formula & space group & case & experimental value & functional & remark & result \\
\hline
Nb4SiGe2Sn3 & Imm2 & - & - & SCAN & doubtful: it includes the strain energy of another functional's geometry & formation enthalpy 0.1 eV atom⁻¹ \\
anatase-type tin dioxide & - & N substitutional on O, sublattice concentration 1/20 & undoped SnO2 (rutile, P42/mnm): band gap = 3.7 eV & PBE+D3(BJ) & - & calculated widest gap in the density of states around E$_{F}$ 1.285 eV; calculated highest occupied to lowest unoccupied eigenvalue gap 1.285 eV \\
Ba$_{2}$TiSnO$_{6}$ & Fm$\bar{3}$m & neutral antisite Sn on the Ti sublattice, pure-element reservoirs, 40-atom supercell & - & MACE-MPA-0+D3(BJ) (machine-learned potential) & - & defect formation energy 4.6 eV \\
ordered Ga$_{0.8}$Al$_{0.2}$As(100) slab & I$\bar{4}$ & t$_{film}$ = 13.5 Å & - & DFT-PBEsol & - & average distance from each atom to its closest neighbor 2.477 Å; extent of the slab's atomic coordinates along the surface normal 13.49 Å; shortest nearest-neighbor distance 2.435 Å \\
AlB2-type tantalum diboride & - & Hf substitutional on Ta, +0.75% (0001) epitaxial strain, dopant fraction 1/8 & - & DFT-PBE & - & lattice constant a 3.121 Å; c 3.332 Å; average distance from the dopant site to its 12 nearest neighbors 2.464 Å; change in average atomic volume 0.567 % \\
ordered Ga$_{0.5}$Al$_{0.5}$Sb & R3m & neutral Sb vacancy (next to 1 Al and 3 Ga), pure-element reservoirs, 28-atom supercell & - & DFT-PBEsol & doubtful: it includes the strain energy of another functional's geometry & defect formation energy 3.2 eV \\
Na$_{4}$Zn$_{2}$SnGeO$_{8}$ & P$\bar{1}$ & - & - & DFT-PBE & - & V/N 11 Å3/atom \\
CdZn$_{3}$S$_{2}$Se$_{2}$ & P3m1 & P substitutional on Se (next to 1 Cd and 3 Zn), doped with 25% phosphorus & - & DFT-PBE & - & lattice constant a 3.988 Å; c 13.29 Å; average distance from the dopant site to its 4 nearest neighbors 2.454 Å; change in average atomic volume -1.867 % \\
Nb$_{2}$CN(11$\bar{2}$0) slab & R$\bar{3}$m & t$_{film}$ = 9.5 Å & - & DFT-PBEsol & - & work function φ 3.8 eV \\
B1 lithium chloride(001) slab & - & t$_{film}$ = 7.7 Å & - & DFT-PBEsol & - & E$_{surf}$ 0.2 J m⁻² \\
ordered Si$_{0.5}$Ge$_{0.25}$Sn$_{0.25}$(11$\bar{2}$0) slab & P3m1 & 6.2 Å film with H-terminated surfaces & - & DFT-r2SCAN & - & electron affinity 3.2 eV \\
SiGe & I-4m2 & neutral Ge vacancy (next to 2 Ge and 2 Si), under -0.8% of biaxial strain in the (001) plane, 30-atom cell, Ge-rich & - & DFT-PBE & doubtful: it includes the strain energy of another functional's geometry & defect formation energy 2.4 eV \\
zinc-blende gallium bismuthide & - & neutral Cu interstitial defect, supercell size: 32 atoms, chemical potential limit: Ga-rich & - & DFT-PBE & - & defect formation energy 1.1 eV \\
Sn$_{3}$S$_{4}$Se$_{2}$ & - & P substitutional on S (site 2 of 4) in a sheet, sublattice concentration 1/12 & - & DFT-HSE06 & doubtful & electron affinity 6.0 eV \\
Hf$_{3}$TaSe$_{7}$Te & P3m1 & neutral Se vacancy (site 1 of 7), 36-atom host supercell & - & PBE+D3(BJ) & - & mean radial displacement of the defect's first coordination shell (positive outward) 0.274 Å; maximum atomic displacement in the host lattice 0.294 Å \\
ordered ZrSe$_{0.5}$S$_{1.5}$ & - & isolated sheet & - & HSE06@PBE & - & electron affinity 4.9 eV \\
AgCrSeTe(11$\bar{2}$0) slab & R3m & t$_{film}$ = 5.6 Å & - & DFT (LDA) & - & E$_{surf}$ 0.6 J m⁻² \\
HfZrTi$_{2}$O$_{8}$ & Cmm2 & Bi substitutional on Hf, sublattice concentration 1/4 & - & PBEsol+U & - & cell spin magnetic moment 0.998 μ_B; largest local magnetic moment (spin contribution) 0.174 μ_B \\
yttrium oxide (Y$_{2}$O$_{3}$) & - & (100)-oriented slab, t ≈ 11 Å, outermost O atoms replaced with Se & - & WC & - & ionization potential 4.7 eV \\
4H-tin disulfide & - & isolated sheet, 1L & SnS2 (P-3m1): electron affinity = 4.16 eV (single crystal, 300 K, slight surface contamination, possible band bending, XPS and IPES) & DFT (LDA) & - & electron affinity 5.4 eV \\
Au2Ag & P-3m1 & (11-20) surface, 7.2 Å film & - & DFT-PBEsol & - & E$_{surf}$ 1.2 J m⁻² \\
InAlN2 & Pmc21 & (010) surface, 5.8 Å film & Al0.5In0.5N (alloy, wurtzite, P63mc): optical gap = 2.56 eV (film, sputtered on sapphire, degenerate n-type 10^20-10^21 cm-3, Burstein-Moss shifted) & DFT-PBE & - & calculated minimum direct band gap 1.353 eV \\
cobalt (Co) & Fm$\bar{3}$m & - & a = 3.552 Å (α, fcc, phase stable above 400 C), density = 8.7 g/cm³ (α, fcc, high-temperature phase) & DFT-PBEsol & - & lattice constant a 3.477 Å; density 9.309 g/cm^3; average distance from each atom to its closest neighbor 2.459 Å; mean Co–neighbor distance (12 nearest neighbors) 2.459 Å \\
BiSbS$_{3}$ & C2/m & isolated sheet, 1L & - & HSEsol & - & ionization potential 6.6 eV \\
ordered Ta$_{0.25}$Nb$_{0.75}$Co$_{2}$ & P$\bar{4}$m2 & Ti substitutional on Nb (next to 12 Co and 4 Nb), sublattice concentration 1/6 & - & DFT (LDA) & - & density of states within about 0.4 eV of the Fermi energy 1.425 states/eV per atom \\
ordered Ge$_{0.5}$Si$_{0.5}$O$_{2}$(100) slab & P$\bar{4}$2$_{1}$m & t$_{film}$ = 4.3 Å & - & DFT-PBEsol & - & electron affinity 5.4 eV \\
Au2Bi & Fd-3m & Cd substituting for Au, 25% Cd & - & AM05 & - & density of states within about 0.4 eV of the Fermi energy 0.315 states/eV per atom \\
CuInSSe(010) slab & Cc & t$_{film}$ = 4.1 Å & - & DFT-PBE & - & electron affinity 4.0 eV \\
Y$_{3}$InPN$_{3}$ & P4/mmm & - & - & SevenNet-0 (machine-learned potential) & - & Debye temperature from elastic constants 441.8 K \\
LaRu3B2 & P6/mmm & - & volume = 13.63 Å³/atom (diffraction) & DFT-PBEsol & - & V/N 13 Å3/atom \\
ordered WSe$_{1.5}$Te$_{0.5}$ & P3m1 & neutral antisite Se on the Te sublattice, pure-element reservoirs, 24-atom supercell & - & rev-vdW-DF2 & - & defect formation energy -0.9 eV \\
WMoS4 & Cm & sheet, 1 layer & - & PBE+D3(BJ) & - & cleavage energy E$_{cl}$ 0.5 J m⁻² \\